{"formula": "Ga2Al2PSb3", "sg": "Pm", "case": "+2.25% biaxial strain in the (001) plane", "xc": "MACE-MPA-0+D3(BJ) (machine-learned potential)", "lowest zone-center optical phonon frequency (negative if imaginary) [cm-1]": 51.54}
{"formula": "Cr2MoO9", "sg": "Cmmm", "xc": "MACE-MPA-0 (machine-learned potential)", "remark": "without LO-TO splitting", "ω_max(Γ) [cm-1]": 689}
{"formula": "manganese iron cobalt germanide (MnFe2CoGe2)", "sg": "No. 156", "xc": "GGA-PBE", "magnetic moment per atom [μB/atom]": 0.68}
{"formula": "chromium platinum oxide (CrPtO2)", "sg": "No. 12", "xc": "GGA-PBE", "remark": "doubtful: it includes the strain energy of another functional's geometry", "ΔE_f [eV atom⁻¹]": -1.45}
{"formula": "TaWSe2Te2", "sg": "No. 187", "case": "4 GPa", "xc": "rev-vdW-DF2", "relative volume variation [%]": -7.449}
{"formula": "NiPtCuAl", "sg": "F-43m", "xc": "GGA-PBE", "density of electronic states g(E) within roughly 0.2 eV on either side of the Fermi level [states/eV per atom]": 0.504, "mean Fermi velocity ⟨v_F⟩ [10⁵ m/s]": 6.368}
{"formula": "cadmium zinc telluride (CdZn5Te6)", "sg": "No. 21", "xc": "DFT-LDA", "bulk elastic modulus [GPa]": 59}
{"formula": "sodium lithium sulfide (NaLiS2)", "sg": "No. 156", "case": "(0001)-plane biaxial strain: +1.5%", "xc": "PBEsol+D3", "calculated minimum direct energy gap [eV]": 1.182}
{"formula": "strontium hafnium zirconium oxide (Sr3HfZr2O9)", "sg": "No. 65", "xc": "GGA-PBE", "ΔE_f [eV atom⁻¹]": -3.32}
{"formula": "GaAlAsSb", "sg": "No. 160", "xc": "HSE06@PBE", "calculated minimum direct energy gap [eV]": 0.838}
{"formula": "Nb3Mo3Co7", "sg": "R3m", "case": "+2% uniaxial strain along [0001]", "xc": "GGA-PBE", "calculated band gap [eV]": 0.00}
{"formula": "α-NaOH", "xc": "PBEsol+D3(BJ)", "hole effective mass (harmonic mean over directions) [mₑ]": 1.308}
{"formula": "Hf2TaS2Se4", "case": "sheet, +1.5% biaxial strain in its plane", "xc": "GGA-PBEsol", "density of electronic states g(E) within roughly 0.2 eV on either side of the Fermi level [states/eV per atom]": 0.329, "E_strain [meV/atom]": 4.764, "mean in-plane 2D stress (positive = tensile) [N/m]": 1.357}
{"formula": "hafnium vanadium nitride (HfVN2)", "sg": "No. 123", "xc": "SevenNet-l3i5 (machine-learned potential)", "ΔE_f [eV atom⁻¹]": -1.37}
{"formula": "Cr2Nb2C3Si", "sg": "P3m1", "case": "+0.5% biaxial strain in the (0001) plane", "xc": "DFT-LDA", "average volume per atom [A^3/atom]": 10.7}
{"formula": "BaSrZrTiO6", "sg": "No. 25", "xc": "GGA-PBEsol", "remark": "without LO-TO splitting", "ω_max(Γ) [cm-1]": 779}
{"formula": "Co2Ni2GeSi3", "sg": "Pm", "xc": "GGA-PBEsol", "average volume per atom [A^3/atom]": 11.9}
{"formula": "calcium fluoride (CaF2)", "sg": "No. 136", "case": "(001)-plane biaxial strain: +1.2%", "xc": "GGA-PBE", "remark": "without LO-TO splitting", "ω_max(Γ) [cm-1]": 402, "experiment": "unstrained CaF2 (fluorite, Fm-3m): highest zone-centre phonon 323 cm⁻¹ (single crystal, 300 K, Raman spectroscopy)"}
{"formula": "polarite (BiPd)", "case": "(100)-plane biaxial strain: +1.6%", "xc": "WC", "density of electronic states g(E) within roughly 0.4 eV on either side of the Fermi level [states/eV per atom]": 0.445}
{"formula": "NaAlAsI", "sg": "No. 69", "case": "(010)-plane biaxial strain: +0.5%", "xc": "HSE06@PBE", "calculated band gap [eV]": 1.81}
{"formula": "In3NAsSb", "sg": "No. 156", "case": "(0001)-plane biaxial strain: +0.8%", "xc": "DFT-LDA", "density of electronic states g(E) within roughly 0.4 eV on either side of the Fermi level [states/eV per atom]": 0.154}
{"formula": "tungsten sulfide (WS2)", "sg": "No. 194", "xc": "GW (G0W0 from PBE)", "calculated band gap [eV]": 1.27, "experiment": "band gap 1.4 eV (bulk, indirect)"}
{"formula": "zirconium tantalum titanium silicide (ZrTaTi2Si4)", "sg": "No. 47", "case": "(100)-plane biaxial strain: -3.6%", "xc": "r²SCAN", "density of electronic states g(E) within roughly 0.2 eV on either side of the Fermi level [states/eV per atom]": 0.544}
{"formula": "HfTiGeSi3", "sg": "No. 5", "xc": "GGA-PBE", "density of electronic states g(E) within roughly 0.2 eV on either side of the Fermi level [states/eV per atom]": 0.350}